DFT results

When a neutral Se interstitial in PbCd5S3Se3 in Cm (36-atom cell) is calculated with PBEsol (remark: doubtful: a label or description may not fit the structure that was computed), the theoretical widest gap near the Fermi level is 0.838 eV.
We ran PBE0 on orthorhombic RbKPdBr₄ in Pmmm and found that its theoretical widest gap near the Fermi level is 3.466 eV and its theoretical gap between filled and empty levels is 3.466 eV.
We ran DD-r2SCANH on rhombohedral CaB₂SiO₆ in R3̄ and found that its theoretical widest gap near the Fermi level is 9.768 eV and its theoretical gap between filled and empty levels is 9.768 eV.
When delafossite CuGaO2 in R-3m is calculated with r2SCAN+D3(BJ), the theoretical widest gap near the Fermi level is 1.227 eV and the theoretical gap between filled and empty levels is 1.227 eV. When it is measured, the band gap is 2.55 eV (powder, optical absorption).
We ran r2SCAN0 on substitutional Ti on the vanadium site (Ti_{V}) in cubic VInF₃ in Pm3̄m (1 out of 6) (remark: doubtful) and found that its theoretical widest gap near the Fermi level is 1.991 eV.
We ran DD-RSH-CAM on a neutral S self-interstitial (Sᵢ) in orthorhombic ordered Mg₀.₄Zn₀.₆S in Imm2 (supercell of 30 atoms) and found that its theoretical widest gap near the Fermi level is 4.144 eV and its theoretical gap between filled and empty levels is 4.144 eV.
We ran HSE06 on Ti substituting for Ge in Ge in P-3m1 (1 in 36) and found that its theoretical widest gap near the Fermi level is 0.734 eV and its theoretical gap between filled and empty levels is 0.734 eV.
We ran r2SCAN on neutral antisite Al on the As sublattice (Al_{As}) in tetragonal ordered In₀.₅Al₀.₅P₀.₅As₀.₅ in P4̄m2 (supercell of 32 atoms) (remark: doubtful) and found that its theoretical widest gap near the Fermi level is 0.579 eV.